DFT results

Task: estimate the DFT-HSE06 result for ScNi5 (space group F-43m).
Answer: formation energy -0.1 eV per atom

Q: What does DFT (LDA) give for YPd3Ga4 (space group P4/mmm) (remark: doubtful: it includes the strain energy of another functional's geometry)?
A: The formation energy is -0.6 eV per atom.

Q: What does DFT-HSE06 give for Mg3Zr (space group Cmmm) (remark: doubtful: it includes the strain energy of another functional's geometry)?
A: The formation energy is 0.1 eV per atom.

Task: estimate the optB88-vdW result for KAuS2 (space group P4/mbm).
Answer: formation energy -0.7 eV per atom

Task: estimate the DFT-HSE06 result for W3Ag (space group Pm-3m) (remark: doubtful: it includes the strain energy of another functional's geometry).
Answer: formation energy 0.7 eV per atom

Task: estimate the r2SCAN+D3(BJ)-ATM result for ordered Ga0.25Al1.75NP (space group R3m) (remark: doubtful: it includes the strain energy of another functional's geometry).
Answer: formation energy -0.8 eV per atom

Q: What does DFT-PBEsol give for CsIrS2 (space group R-3m)?
A: The formation energy is -0.4 eV per atom.

Task: estimate the DFT-r2SCAN result for Rb4AuBr2Cl (space group P2/m).
Answer: formation energy -1.7 eV per atom

Task: estimate the r2SCAN+D3(BJ)-ATM result for LiYS2 (space group I41/amd).
Answer: formation energy -2.2 eV per atom

Task: estimate the DFT-PBEsol result for BaFe2Si2N (space group I4/mmm).
Answer: formation energy -0.6 eV per atom

Task: estimate the DFT-PBEsol result for GaAl2PSb2 (space group P3m1).
Answer: formation energy -0.2 eV per atom

Task: estimate the PET-OMat-S (machine-learned potential) result for La4S2TeSeH4 (space group C2/m).
Answer: formation energy -1.5 eV per atom

Q: What does PET-OMat-S (machine-learned potential) give for MgLu2Al7 (space group P-4m2)?
A: The formation energy is -0.2 eV per atom.

Task: estimate the DFT-HSE06 result for VWRhAg (space group Pmmm).
Answer: formation energy 0.2 eV per atom

Q: What does PET-OMat-S (machine-learned potential) give for HfNiAs (space group P63/mmc)?
A: The formation energy is -0.8 eV per atom.

Task: estimate the PET-OMAD-S (machine-learned potential) result for Cd3Sn3S2Se4 (space group P-3m1).
Answer: formation energy -0.5 eV per atom

Task: estimate the RPA@r2SCAN result for Mg2B3 (space group C2/m) (remark: doubtful: it includes the strain energy of another functional's geometry).
Answer: formation energy 0.5 eV per atom

Task: estimate the DFT (LDA) result for ordered CaMgSn0.5Ge0.5 (space group Imma).
Answer: formation energy -0.6 eV per atom

Task: estimate the rev-vdW-DF2 result for Y2HfInN (space group P4/mmm).
Answer: formation energy -1.0 eV per atom

Task: estimate the MACE-MPA-0 (machine-learned potential) result for Na2ScO6Cl (space group R-3).
Answer: formation energy -1.1 eV per atom

Task: estimate the rVV10 result for Ge3Bi2SeTe5 (space group R3m).
Answer: formation energy -0.1 eV per atom

Task: estimate the DFT (LDA) result for CdGe2Br6 (space group C2/m).
Answer: formation energy -0.9 eV per atom

Task: estimate the DFT-r2SCAN result for ordered Hf0.5Ti0.5O2 (space group P21/m).
Answer: formation energy -3.6 eV per atom
In the lab, HfTiO4 (orthorhombic alpha-PbO2 type, disordered, Pbcn) shows a formation enthalpy of -2034 kJ/mol, or -3.513 eV/atom (powder, 298 K, oxide-melt solution calorimetry with tabulated oxide enthalpies).

Task: estimate the AM05 result for Lu2TeH4 (space group R-3m).
Answer: formation energy -0.8 eV per atom